Benchmark for C5H3Br2HgI2N (C2/c)

Volume
- calculated, r²SCAN+rVV10: 19.89 Å³/atom
- measured: 20.76 Å³/atom (293 K, diffraction)